Computed values

| Compound | Space group | Case | expt. | Method | Remark | Result |
|---|---|---|---|---|---|---|
| rhombohedral Fe4Ga2Rh (01-12) | R-3m | - | - | r2SCAN meta-GGA | - | electron work function 3.97 eV |
| trigonal CNb2 | P-3m1 | selenium dissolved at low concentration | - | r2SCAN meta-GGA | - | heat of solution of selenium on the carbon sublattice 1.32 eV; E_sol(Se_C) at the solubility limit 3.18 eV; volume change per Se atom substituting for C 12.4 Å³ |
| hexagonal Lu7Pt3 | P63mc | - | - | r2SCAN meta-GGA | - | ΔHf -0.90 eV/atom |
| triclinic Cd4Cl6O13Te6 (101) | P-1 | - | - | r2SCAN+rVV10 | - | E_surf 0.57 J/m2 |
| orthorhombic Ni9SbSr2 (101) | Cmmm | - | - | r2SCAN meta-GGA | - | E_surf 1.39 J/m2 |
| monoclinic Ag4Al7 (20-3) | C2/m | - | - | r2SCAN meta-GGA | - | E_surf 0.91 J/m2 |
| Cd3V2O8 | Cmce | - | - | HSE06 hybrid DFT | - | calculated Eg^dir 4.43 eV |
| tetragonal InTi2Zn | P4/mmm | - | - | DFT (PBEsol) | - | modulus of elasticity in shear 54 GPa; Young's modulus E 141 GPa |
| orthorhombic Ba4OZn (310) | Cmcm | - | - | r2SCAN meta-GGA | - | electron work function 2.28 eV |
| cubic MgPaPt2 | Fm-3m | - | - | r2SCAN meta-GGA | - | ΔHf -0.91 eV/atom |
| hexagonal BiPd2Te | P-6m2 | - | - | r2SCAN meta-GGA | - | modulus of elasticity in shear 26 GPa; Young's modulus E 73 GPa |
| D022 Al3Nb (112) | - | - | - | r2SCAN+rVV10 | - | E_surf 2.02 J/m2 |
| orthorhombic FeS2 (210) | - | without spin polarization | - | r2SCAN meta-GGA | - | E_surf 1.51 J/m2 |
| monoclinic O8PbTiZr2 | P2 | - | - | HSE06 hybrid DFT | - | calculated band gap 3.49 eV |
| Sr8GaAl11O24Se2 | P-4 | - | - | r2SCAN meta-GGA | - | mean atomic volume 17.7 Å3/atom |
| CdMoTeO6 | P-421m | - | - | r2SCAN+U+rVV10 | - | modulus of elasticity in shear 26 GPa; Young's modulus E 70 GPa |
| wurtzite InN | - | - | - | HSEsol | - | magnetic moment per atom 0.00 μB/atom |
| trigonal CN2V6 | P-31m | - | - | r2SCAN meta-GGA | - | modulus of elasticity in shear 139 GPa; Young's modulus E 358 GPa |
| trigonal Be2MgN2 | P-3m1 | - | - | HSE06 hybrid DFT | - | calculated Eg^dir 6.63 eV; density ρ 3.11 g cm⁻³; E_compound − E_competing phases -96 meV per atom |
| orthorhombic NbPRh (110) | Pnma | - | - | r2SCAN meta-GGA | - | electron work function 4.48 eV |
| monoclinic Ba2IrO6Sr | C2/m | - | - | r2SCAN+rVV10 | - | largest atomic magnetic moment 1.17 μ_B; magnetic polarization J 0.00 T; energetic preference for ferromagnetism over the lowest-lying alternative ordering -42 meV per magnetic atom |
| Zr2GeTe | P63/mmc | - | - | r2SCAN meta-GGA | - | density ρ 7.00 g cm⁻³; E_compound − E_competing phases -22 meV per atom; cohesive energy per atom 5.40 eV/atom; density of states at the Fermi level 0.29 per eV per atom |
| rhombohedral InTe2Y | R-3m | - | - | HSE06 hybrid DFT | - | calculated band gap 0.25 eV |
| rhombohedral CdMgO6Ti2 | R3 | - | - | r2SCAN meta-GGA | - | ΔHf -2.88 eV/atom |
| cubic Nb3Ni (111) | Pm-3n | - | - | r2SCAN meta-GGA | - | CH4 adsorption energy ΔE_ads in the molecular state from r2SCAN -0.26 eV |
| orthorhombic Ag2CdGaSe4 | Pmn21 | - | - | r2SCAN+rVV10 | - | magnetic moment per atom 0.00 μB/atom |
| albite (AlNaO8Si3) | - | - | bulk modulus = 55 GPa (low albite, single crystal, high-pressure X-ray diffraction) | r2SCAN meta-GGA | - | bulk modulus B0 62 GPa |
| trigonal Cl6ZnZr | P-31c | - | - | HSE06 hybrid DFT | - | calculated band gap 4.61 eV |
| cubic CdHg3Te4 | P-43m | I interstitial (I_i) | - | r2SCAN+rVV10 | with the framework broken | interstitial iodine binding energy -1.42 eV |
| corundum-type Mg4O9Ta2 | - | - | - | a hybrid's calculation of manganese's light (HSE06 ΔSCF on r2SCAN+U's structure, scaled to measurement) | - | Mn²⁺ photoluminescence (PL) energy 1.645 eV |
| CaRh2O4 | Pnma | - | - | r2SCAN meta-GGA | - | ΔHf -1.67 eV/atom |
| BaGa2GeS6 | P1 | (21-3) surface | - | band alignment in G0W0 (on r2SCAN's bands) | from the mean of two faces 0.3 eV apart; a learned potential puts a cut that couldn't be used 0.18 J/m² lower | G₀W₀ ionisation potential (IP) 7.62 eV; G0W0 electron affinity 3.31 eV |